First-principles data

[r2SCAN+D3(BJ)] 3R-tantalum disulfide [R3m], -2% uniaxial strain along [0001]: a-axis lattice constant = 3.321 angstrom, lattice parameter c = 17.95 angstrom, volumetric mass density = 7.121 g/cc, average nearest-neighbor distance = 2.464 angstrom, shortest bond length from Ta to its first coordination sphere = 2.463 angstrom, longest center-to-vertex distance in the Ta coordination polyhedron = 2.466 angstrom; vs experiment: unstrained TaS2 (3-layer polytype, R3m): a = 3.32, c = 17.94 Å (powder X-ray diffraction); unstrained TaS2 (trigonal): density 7.1 g/cm³ (powder, pyknometric)
[DFT (PBEsol)] ScTiB4 [P6/mmm]: bulk modulus = 230 GPa
[HISS] In4PBi3 [P-43m], on the lattice of In4AsBi3: calculated band-gap energy = 0.0 eV
[r2SCAN meta-GGA] Sn3Pb5O12 [P1], +1% biaxial strain in the (001) plane: a-axis lattice constant = 5.600 angstrom, lattice constant b = 7.607 angstrom, lattice parameter c = 7.709 angstrom, volumetric mass density = 8.731 g/cc, average nearest-neighbor distance = 2.124 angstrom, shortest bond length from O to its first coordination sphere = 2.014 angstrom
[DFT (PBEsol)] TaRu5 [Amm2]: average volume per atom = 14 Å^3/atom
[BEEF-vdW] KAsS2 [P-3m1]: reciprocal of the direction-averaged inverse hole effective mass = 1.052 m0, G_VRH = 26.90 GPa, VRH-averaged elastic modulus E = 66.79 GPa, elastic tensor component C11 = 80.43 GPa, elastic tensor component C12 = 24.35 GPa
[HSE06 hybrid DFT] 1T-VS2 [P-3m1]: magnetization M = 0.3 μB/atom
[SevenNet-0 (machine-learned potential)] ScTiW4 [F-43m]: average volume per atom = 18 Å^3/atom
[r2SCAN meta-GGA] ordered Cu2SnSTe1.5Se0.5 [P1]: highest Γ-point phonon frequency of the simulation cell = 278.3 1/cm, ΔE_mix vs. Cmc21 Cu2SnSSe2 and Cmc21 Cu2SnSTe2 = 5.686 meV/atom
[PET-OMAD-S (machine-learned potential)] ordered Ga0.25Sc0.25In0.5N [Cm]: average volume per atom = 11 Å^3/atom
[CHGNet 0.3.0 (machine-learned potential)] B2Al4P5As [P3m1], +0.75% biaxial strain in the (0001) plane: E(ε) − E(0) = 0.343 meV/atom, average in-plane stress (σxx + σyy)/2 (tensile > 0) = 0.475 GPa
[HSE06 hybrid DFT] Be2HgSSe2 [Cmc2_1]: volumetric mass density = 5.852 g/cc, average nearest-neighbor distance = 2.220 angstrom, a-axis lattice constant = 11.25 angstrom, lattice constant b = 6.600 angstrom, lattice parameter c = 6.248 angstrom, avg. NN distance at the Hg site (4 neighbors) = 2.601 angstrom
[r2SCAN meta-GGA] Sr4TiSnO8 [C2/m]: calculated band-gap energy = 3.7 eV
[r2SCAN meta-GGA] Ti4Zr4Bi3Sb [Amm2]: average DOS within approximately ±0.4 eV of the Fermi level = 0.976 states/eV per atom, highest Γ-point phonon frequency of the simulation cell = 249.7 1/cm
[DFT-LDA] ordered In0.25Al0.75P0.75Sb0.25 [Pmm2], -1.5% biaxial strain in the (001) plane: calculated band-gap energy = 0.7 eV
[DFT (PBEsol)] TiMnRhSi [F-43m]: bulk modulus = 242 GPa
[HSE06+D3(BJ)] Bi3SbS4F4 [Pm]: reciprocal of the direction-averaged inverse hole effective mass = 1.226 m0, highest Γ-point phonon frequency of the simulation cell = 356.9 1/cm
[PET-MAD-S 1.6 (machine-learned potential)] ordered In0.75Ga0.25P0.75As0.25 [Pm], at 4 GPa (remark: without LO-TO splitting): highest Γ-point phonon frequency = 368 1/cm
[DFT (PBEsol)] NbV3O10 [P1]: electron effective mass m* = 1.02 m0
[r2SCAN+D3(BJ)-ATM] ordered YInSe2.5S0.5 [Cm], -4.5% uniaxial strain along [001], other dimensions held: E(ε) − E(0) = 15.04 meV/atom, uniaxial stress (tension positive) = -3.869 GPa
[HSE06+D3(BJ)] Sc4Se3SCl4 [Fmm2], +2% biaxial strain in the (001) plane: calculated band-gap energy = 2.5 eV
[rVV10] At2Cl [C2]: average volume per atom = 40 Å^3/atom
[r2SCAN meta-GGA] anatase titanium dioxide, +4.5% shear strain between [001] and [100] (remark: doubtful: the differences between the cells may be largely numerical noise or rounding): static dielectric constant = 47; vs experiment: unstrained TiO2 (anatase, I41/amd): static permittivity 31 (average over directions)
[r2SCAN meta-GGA] Zr5VC2N4 [P-6m2]: average volume per atom = 12 Å^3/atom
[DFT (PBEsol)] Ti3Pt3Ge2Sn [I-4m2]: average volume per atom = 18 Å^3/atom
[HSE06+BSE] α-quartz silica, +2% biaxial strain in the (0001) plane: Eb (lowest direct exciton) = 1.267 eV, real part of the complex refractive index at 589 nm with excitonic effects = 1.625; vs experiment: unstrained SiO2 (quartz, P3121): refractive index 1.544 (at 589 nm, birefringent); unstrained SiO2 (α-quartz, P3121): exciton binding energy 0.6 eV (single crystal, approximate, absorption edge minus first exciton peak)
[r2SCAN meta-GGA] ordered Mg0.2Cd0.4Zn0.4O [R3m], -1% biaxial strain in the (10-10) plane: average volume per atom = 13 Å^3/atom
[DFT (PBEsol)] Ba2P [I41/amd]: enthalpy of formation = -0.8 eV/atom
[sX-LDA] NaBaOH [P4/nmm]: calculated Eg (direct) = 2.675 eV
[DFT (PBEsol)] Na2TaSBr5 [I4mm]: average volume per atom = 30 Å^3/atom
[r2SCAN+D3(BJ)] As4Se7 [P-1] (remark: without LO-TO splitting): highest Γ-point phonon frequency = 275 1/cm
[DFT (PBEsol)] In2Ga2BAs5 [I-4m2]: average volume per atom = 23 Å^3/atom